{"formula": "Hg-In compound Hg7In5", "sg": "C2/m", "xc": "DFT-r2SCAN", "average volume per atom [A^3/atom]": 26}
{"formula": "Ho2Al3Si2", "sg": "C2/m", "measured": "volume 18.62 Å³/atom (diffraction)", "xc": "DFT-r2SCAN", "average volume per atom [A^3/atom]": 19}
{"formula": "CaSb2O6", "sg": "P42/mnm", "measured": "CaSb2O6 (P-31m): volume 13.27 Å³/atom (294 K, diffraction)", "xc": "r²SCAN+rVV10", "average volume per atom [A^3/atom]": 12}
{"formula": "OsZn16Sn15Sb16P16", "sg": "P1", "xc": "r²SCAN+rVV10", "average volume per atom [A^3/atom]": 26}
{"formula": "1T-tantalum ditelluride", "sg": "P-3m1", "case": "non-spin-polarized", "measured": "TaTe2 (C2/m): volume 26.32 Å³/atom (diffraction)", "xc": "r²SCAN+rVV10", "average volume per atom [A^3/atom]": 27}
{"formula": "Sr6ZrO8 (strontium zirconium oxide)", "sg": "Fm-3m", "xc": "DFT-r2SCAN", "average volume per atom [A^3/atom]": 17}
{"formula": "Ba2Ru3O10 (barium ruthenium oxide)", "sg": "C2/m", "xc": "DFT-r2SCAN", "average volume per atom [A^3/atom]": 13}
{"formula": "In3GaP4 (indium gallium phosphide)", "sg": "P-43m", "xc": "r²SCAN+rVV10", "average volume per atom [A^3/atom]": 24}
{"formula": "TlGaSe2", "sg": "I4/mcm", "measured": "volume 26.01 Å³/atom (diffraction)", "xc": "DFT-r2SCAN", "average volume per atom [A^3/atom]": 27}
{"formula": "Lu7Bi8MnO32 (lutetium bismuth manganese oxide)", "sg": "C2", "xc": "B3LYP", "average volume per atom [A^3/atom]": 14}
{"formula": "Hf3Si2 (hafnium silicide)", "sg": "P4/mbm", "xc": "DFT-PBEsol", "average volume per atom [A^3/atom]": 18}
{"formula": "La7Ga16RuO36", "sg": "P1", "xc": "DFT-r2SCAN", "average volume per atom [A^3/atom]": 13}